First-principles data

## Pd2 Pt1 [Cmcm], [001] axis strained uniaxially by -3%
r2SCAN-L results
volume: 15.3 Å³/atom

## Bi2 S1 Se2 [R-3m]
HSE06+D3 results
volume: 28.0 Å³/atom

## S6 Si2 Ti1 [P-31m]
HISS results
volume: 16.8 Å³/atom

## Ge1 Si1 Ti2 [Pm]
PBEsol results
volume: 15.0 Å³/atom

## Al1 Ga1 Ta1 Ti1 [Pmmm]
PBEsol results
volume: 15.7 Å³/atom

## As4 Cd1 Mg1 [F222], (1+1) SL
PBEsol results
volume: 24.2 Å³/atom

## Ba1 Co1 In3 [Pm-3m]
SevenNet-0 (machine-learned potential) results
volume: 26.4 Å³/atom

## C4 Hf3 Ta1 [Pm-3m]
r2SCAN-L results
volume: 12.1 Å³/atom

## As7 Mo4 P1 [P3m1]
PET-OMAD-S (machine-learned potential) results
volume: 18.2 Å³/atom

## Au2 Cu1 [P4/nmm]
HSEsol results
volume: 15.1 Å³/atom

## C4 Hf1 Mo1 Si2 [P3m1], -1% isotropic strain within the (0001) plane
SOGGA11 results
volume: 12.2 Å³/atom

## Cr1 Cu1 O2 [Cmcm]
MACE-MPA-0+D3(BJ) (machine-learned potential) results
remark: doubtful
volume: 11.2 Å³/atom
measured: Cr1 Cu1 O2 (R-3m): volume 10.91 Å³/atom (diffraction)

## Cr2 F6 Sr1 [P-31m]
PBEsol results
volume: 14.7 Å³/atom

## As1 B4 N2 P1 [P3m1], under 12 GPa pressure
HSE06 results
volume: 8.7 Å³/atom

## Ga1 Pt1 Zr1 [P6_3/mmc], [11-20] axis strained uniaxially by +0.75%
PET-MAD-S 1.6 (machine-learned potential) results
volume: 17.2 Å³/atom

## Se5 Sn4 Zn1 [I4]
r2SCAN results
volume: 26.6 Å³/atom

## Nb2CrMn [Fm-3m], -2% uniaxial strain along [001]
SCAN+rVV10 results
volume: 14.1 Å³/atom

## Mn1 N1 [I4/mmm]
TM results
volume: 8.9 Å³/atom

## Cd1 Cu2 Ge1 S4 [I-42m]
r2SCAN results
volume: 19.8 Å³/atom
measured: Cd1 Cu2 Ge1 S4 (Pmn21): volume 19.85 Å³/atom (diffraction)

## Pb1 S4 Sr2 Zn1 [P2/m]
mBEEF results
volume: 25.9 Å³/atom

## Ca2 Pt3 Si1 [R-3m]
MACE-MPA-0 (machine-learned potential) results
volume: 18.2 Å³/atom

## Ca6 S2 Se3 [C2/m]
PBEsol results
volume: 25.9 Å³/atom

## antiperovskite Ca3SnO [Pm-3m], -3% uniaxial strain along [111]
r2SCAN results
volume: 21.9 Å³/atom
measured: unstrained Ca3SnO (Pm-3m): volume 22.59 Å³/atom (diffraction)

## Cd1 S3 Te2 Zn4 [Imm2]
AM05 results
volume: 23.8 Å³/atom